compound  method  lattice constant a [Å]  lattice constant c [Å]  density [g/cm³]  mean distance to the nearest neighbour [Å]  shortest distance from Ge to its first shell of neighbours [Å]  longest distance from Ge to its first shell of neighbours [Å]  measured
lonsdaleite germanium  GGA-PBEsol  4.006  6.607  5.253  2.458  2.458  2.473  Ge (P63/mmc): a = 3.986, c = 6.577 Å (nanostructure, synchrotron X-ray diffraction); Ge (α, Fd-3m): density 5.32 g/cm³